{"formula": "β′-ZnAg", "sg": "Pm-3m, no. 221", "xc": "r²SCAN", "average volume per atom [Å³ per atom]": 15.5, "measured": "volume 15.72 Å³/atom (diffraction)"}
{"formula": "Al5P4As", "sg": "R3m, no. 160", "xc": "AM05", "average volume per atom [Å³ per atom]": 21.3}
{"formula": "Mn2Co3Pt3", "sg": "Pmm2", "xc": "r²SCAN", "remark": "doubtful: it relaxed to a cell whose proportions differ from the given one's by over 8%", "average volume per atom [Å³ per atom]": 13.6}
{"formula": "LiAuSb", "sg": "P4/nmm", "case": "-3% biaxial strain in the (100) plane", "xc": "BLYP", "average volume per atom [Å³ per atom]": 24.1}